Calculated properties

When Sr2ZnBiAs (Cmc21) is calculated with r2SCAN, the mass density is 5.600 g cm⁻³, the nearest-neighbor distance averaged over all atoms is 2.791 Å, the lattice parameter along the a axis is 4.475 Å, the b is 18.77 Å, the cell parameter along the c axis is 7.407 Å and the avg. NN distance at the Bi site (2 neighbors) is 2.708 Å.
We ran WC on HfAgInSn (Pmmm) (remark: doubtful: it includes the strain energy of another functional's geometry) and found that its enthalpy of formation is -0.17 eV atom⁻¹.
When Mo2Ru3Ag3 (Amm2) is calculated with r2SCAN, the enthalpy of formation is 0.42 eV atom⁻¹.
When AlNbO4 (Cmmm) (-1.5% uniaxial strain along [100]) is calculated with PBEsol, the min. optical phonon freq. at Γ (imag. as negative) is -96.29 1/cm.
When Sc2C (P-3m1) is calculated with r2SCAN+D3(BJ), the D(E) averaged from about 0.2 eV below to about 0.2 eV above EF is 0.753 states/eV per atom and the mean carrier speed at the Fermi energy is 2.214 10⁵ m/s.
When Y3LuAg2O4 (Amm2) is calculated with PBEsol, the bulk modulus K is 86 GPa.
When Zr5In3 (Cmmm) (on the lattice of Ti5In3) is calculated with PET-OMat-S (machine-learned potential) (remark: without LO-TO splitting), the highest optical phonon frequency at Γ is 254 1/cm.
We ran r2SCAN on Be2SnPbSb4 (I-4) and found that its enthalpy of formation is 0.01 eV atom⁻¹.
We ran r2SCAN on MgTi2Ta (Cmmm) and found that its volume is 18.5 Å³/atom.
We ran MS-PBEl on cubic perovskite BaSiO3 and found that its enthalpy of formation is -2.43 eV atom⁻¹. As measured, BaSiO3 (P212121) has a formation enthalpy of -1623 kJ/mol (tabulated standard value).
We ran vdW-DF3-opt1 on ordered Mg0.5Zn0.5PbAs2 (I-4) (remark: without LO-TO splitting) and found that its highest optical phonon frequency at Γ is 299 1/cm.
When zinc-blende CdS (+1.5% uniaxial deformation along [111], cell otherwise fixed) is calculated with GW (G0W0@HSE06), the computed bandgap is 2.43 eV. Experimentally, unstrained CdS (sphalerite, F-43m) has a band gap of 2.42 eV (298 K).
We ran r2SCAN on Sc2RhAu (P4/mmm) and found that its D(E) averaged from about 0.2 eV below to about 0.2 eV above EF is 0.634 states/eV per atom and its mean carrier speed at the Fermi energy is 5.172 10⁵ m/s.
We ran HISS on VGe (P213) (on the lattice of RuGe) (remark: without LO-TO splitting) and found that its highest optical phonon frequency at Γ is 347 1/cm.
We ran HSE12 on Cd3Pt4Zn (I4/mmm) and found that its D(E) averaged from about 0.2 eV below to about 0.2 eV above EF is 0.171 states/eV per atom.
We ran PBEsol on In2SeI4 (I4/mmm) and found that its volume is 38.0 Å³/atom.
When CoPdAgIn (Pmmm) ([001], [010] shear strain component = +3%) is calculated with CHGNet 0.3.0 (machine-learned potential) (remark: doubtful: it relaxed to a cell whose proportions differ from the given one's by over 8%), the min. optical phonon freq. at Γ (imag. as negative) is 90.82 1/cm.
We ran HSE06 on LuCuGe (P63mc) and found that its volume is 18.1 Å³/atom.
When MgPb2SnTe4 (P2/m) is calculated with PET-OMat-S (machine-learned potential), the bulk modulus K is 40 GPa.
We ran r2SCAN on MoPd4 (R-3m) (ε_biax = -1.5% in the (0001) plane) and found that its min. optical phonon freq. at Γ (imag. as negative) is 52.07 1/cm.
We ran r2SCAN on SnCd4Se5 (I-4) (ε_biax = +2% in the (001) plane) and found that its computed bandgap is 1.54 eV.
When Sn2TeS6 (P-31m) is calculated with HSE06+D3(BJ), the c33 is 37.82 GPa, the c44 is 12.96 GPa and the VRH Poisson's ratio is 0.255.
When Ag7TaO6 (R3) is calculated with r2SCAN, the mass density is 7.748 g cm⁻³, the nearest-neighbor distance averaged over all atoms is 2.070 Å, the lattice parameter along the a axis is 6.626 Å, the cell parameter along the c axis is 17.45 Å and the mean first-shell distance ⟨R⟩ for the Ag site is 2.454 Å.
When Zn2HfO4 (C2/m) (ε_biax = +0.5% in the (010) plane) is calculated with HSE06 (remark: without LO-TO splitting), the highest optical phonon frequency at Γ is 733 1/cm.